How well do first-principles methods describe C6H5NO5S (P-1)?

Volume
- calculated, r2SCAN+rVV10: 9.9 Å³/atom
- measured: 10.46 Å³/atom (293 K, diffraction)